DFT results

crystal  symmetry  system  method  remark  result  experimental value
rock-salt ZnO  Fm-3m  -2% biaxial strain in the (110) plane  SevenNet-l3i5 (machine-learned potential)  -  strain energy per atom 6.928 meV per atom; half-trace of the in-plane stress tensor (compression negative) -5.458 GPa  -
tetragonal Li3AgO3  P42/mnm  -  LDA+U  without LO-TO splitting  ω_max(Γ) 658 cm⁻¹  -
orthorhombic Au4In3Sn  Pmm2  -  PBE+D3  -  D(E) averaged from about 0.2 eV below to about 0.2 eV above EF 0.315 states/eV per atom  -
trigonal NbWSSe3  P3m1  +2% biaxial strain in (0001), no Poisson relaxation  GFN1-xTB (tight binding)  doubtful: it relaxed to a cell whose proportions differ from the given one's by over 8%  D(E) averaged from about 0.2 eV below to about 0.2 eV above EF 0.821 states/eV per atom; strain energy per atom 7.583 meV per atom; half-trace of the in-plane stress tensor (compression negative) 3.147 GPa  -
trigonal CuZnO2  P3m1  -  r2SCAN+D4  -  calculated band-gap energy 0.00 eV  -
Ni5AuSn2  Amm2  -  PBE  -  D(E) averaged from about 0.2 eV below to about 0.2 eV above EF 0.605 states/eV per atom  -
GaAl4P5  Imm2  -0.5% uniaxial strain along [010]  r2SCAN  -  calculated band-gap energy 1.88 eV  -
In6P3As2Sb  P1  -  r2SCAN  -  lattice parameter a 4.299 angstrom; b lattice parameter 7.449 angstrom; unit-cell parameter c 11.37 angstrom; crystal density 5.190 g cm⁻³; avg. NN distance rNN 2.595 angstrom  -
Al6AsP2Sb3  Cm  +1.6% uniaxial strain along [001]  PBE  -  calculated minimum vertical band gap 0.320 eV  -
K2BrI  P4/mmm  +4.5% shear strain between [100] and [001]  rSCAN  -  calculated minimum vertical band gap 3.955 eV  -
GaTe  R3m  -  PBE+D3(BJ)  without LO-TO splitting  ω_max(Γ) 281 cm⁻¹  GaTe (monoclinic, C2/m): highest zone-centre phonon 283.8 cm⁻¹ (angle-resolved polarized Raman)
CdZnSe2  P3m1  on the lattice of CdZnS2  PBEsol  doubtful  average electronic part of the relative permittivity 7.398; n∞ (orientational average) 2.720  -